Simulation summary

Task: estimate the revTPSS result for Ta2V3Si [P63/mmc].
Answer: volume 14.3 Å³/atom

Q: What does r2SCAN give for a neutral nitrogen vacancy (VN) in Y2ScN3 [P-3m1]?
A: The change of the net moment by a vacancy is 0.00 μB.

Task: estimate the r2SCAN result for CaBi4O9 [Cmc21].
Answer: volume 14.5 Å³/atom

Q: What does r2SCAN give for the (0001) surface of Nb10Ge6C [P-31m]?
A: The surface energy is 1.77 J/m2.

Q: What does r2SCAN+rVV10 give for RbPaF6 [Cmme]?
A: The density is 4.85 g/cm³, the energy above competing phases is 123 meV/atom and the cohesive energy is 5.42 eV/atom.

Task: estimate the HSE06 result for Y4Mo4O11 [Pbam].
Answer: calculated band gap 0.73 eV

Q: What does r2SCAN give for the (001) surface of Th2Al3Si4 [Cmce]?
A: The surface energy is 1.04 J/m2.

Task: estimate the r2SCAN result for Ag3GeO4 [C2].
Answer: volume 14.6 Å³/atom

Q: What does HSE06 give for Pr2Zr3O8Cl2 [Pbcn] (remark: 4f levels left out)?
A: The calculated least direct gap is 5.89 eV and the calculated band gap with spin-orbit coupling is 5.84 eV.

Q: What does the study of adsorption in HSE06+D4 (starting from r2SCAN's structures) give for an α-La2W2O9(100) slab?
A: The adsorption energy of OH by HSE06+D4 is 2.35 eV.

Task: estimate the r2SCAN+rVV10 result for InI [Cmcm].
Answer: volume 36.0 Å³/atom
Measurements on it find a volume of 37.35 Å³/atom (diffraction).

Q: What does HSE06 give for Li2BaSrH6 [Fm-3m]?
A: The formation energy is -0.57 eV/atom.